NbW2Ir3 (space group P4/mmm); r2SCAN; atomic volume: 15.2 A^3/atom
cesium copper selenide (CsCuSe) (space group Cmcm); PBEsol; lowest zone-center optical phonon frequency (negative if imaginary): 22.14 1/cm; relative permittivity εr (electronic contribution, averaged over directions): 4.585; n∞ (orientational average): 2.141
lithium scandium nickel silicide (LiScNiSi) (space group F-43m), (001) biaxial strain, ε = -1.2%; rev-vdW-DF2; elastic strain energy: 2.597 meV/atom; average of the two in-plane principal stresses (tension taken as positive): -2.600 GPa
magnesium mercury zinc selenide (MgHgZnSe3) (space group Pmm2); r2SCAN (remark: without LO-TO splitting); highest optical phonon frequency at Γ: 328 1/cm
Ti3TeO5 (space group P31m); r²SCAN+D3(BJ)-ATM; lowest zone-center optical phonon frequency (negative if imaginary): 90.38 1/cm; relative permittivity εr (electronic contribution, averaged over directions): 6.003; n∞ (orientational average): 2.450
Ga2In2PAs3 (space group P3m1), under uniaxial strain of +2.4% in the [0001] direction; PET-OMAD-S (machine-learned potential); elastic strain energy: 5.059 meV/atom; axial stress under uniaxial loading (tensile positive): 2.681 GPa
indium telluride (In2Te) (space group Cmcm), +2% biaxial strain parallel to (100), zero out-of-plane strain; r2SCAN; lowest zone-center optical phonon frequency (negative if imaginary): 15.72 1/cm
Ca3NF3 (space group Pm-3m); r²SCAN+D3(BJ); average electron effective mass: 0.49 m₀
intermetallic W3V (space group P4/mmm); LAK; Fermi-surface average of vF: 6.980 10⁵ m/s
niobium hemicarbide (space group P-3m1), +2.4% biaxial strain parallel to (10-10), zero out-of-plane strain; LAK; average DOS within approximately ±0.2 eV of the Fermi level: 0.287 states/eV per atom; Fermi-surface average of vF: 3.728 10⁵ m/s; elastic strain energy: 24.27 meV/atom; average of the two in-plane principal stresses (tension taken as positive): 10.99 GPa
2H-gallium(III) antimonide; r2SCAN (remark: without LO-TO splitting); highest optical phonon frequency at Γ: 224 1/cm; vs measured: GaSb (zinc blende, F-43m): highest zone-centre phonon = 225.6 cm⁻¹ (Raman scattering)
Mg4IrPtIn2 (space group P-6m2); r2SCAN; average DOS within approximately ±0.2 eV of the Fermi level: 0.497 states/eV per atom
Al5N2P2As (space group Imm2); PBEsol; atomic volume: 16.0 A^3/atom
Al2Se3 (space group Cc); r²SCAN+rVV10; atomic volume: 24.8 A^3/atom; vs measured: volume = 24.63 Å³/atom (diffraction)
InHgPSe (space group R3m); PET-MAD-S 1.6 (machine-learned potential); atomic volume: 27.3 A^3/atom
Sn2STeSe2 (space group Cm); HSE06+D3(BJ); lowest zone-center optical phonon frequency (negative if imaginary): 44.86 1/cm
stannite ZnCu2SiTe4, under uniaxial strain of +1.5% in the [110] direction; B3LYP; atomic volume: 28.6 A^3/atom
beryllium cadmium selenide (BeCd3Se4) (space group I-42m); HSE06 (remark: without LO-TO splitting); highest optical phonon frequency at Γ: 450 1/cm
MgScPtZn (space group F-43m); PBEsol; atomic volume: 16.7 A^3/atom
intermetallic BaCdSn (space group P63mc); PBEsol; bulk modulus B: 36 GPa
intermetallic Cr2MoRh9 (space group P-3m1); optB88-vdW; net magnetization: 0.26 μB per atom
tantalum titanium nitride (TaTiN2) (space group Pmc21); r2SCAN; calculated energy gap: 0.00 eV
argutite (germanium(IV) oxide), (110) biaxial strain, ε = +2%; r2SCAN; elastic strain energy: 14.70 meV/atom; average of the two in-plane principal stresses (tension taken as positive): 12.66 GPa
Rb2Li2ZnCdSe4 (space group C222); r2SCAN; average electron effective mass: 0.22 m₀